{"formula": "BeZnS2", "sg": "P63mc", "xc": "PBEsol", "V/N [Å³ per atom]": 17}
{"formula": "Ba2Cl3F", "sg": "Pn-3m", "xc": "PET-OMAD-S (machine-learned potential)", "V/N [Å³ per atom]": 29}
{"formula": "K2Te", "sg": "Fm-3m", "xc": "PBEsol", "V/N [Å³ per atom]": 44, "expt.": "volume = 45.15 Å³/atom (diffraction)"}
{"formula": "wurtzite BeTe", "sg": "No. 186", "xc": "PBEsol", "V/N [Å³ per atom]": 22}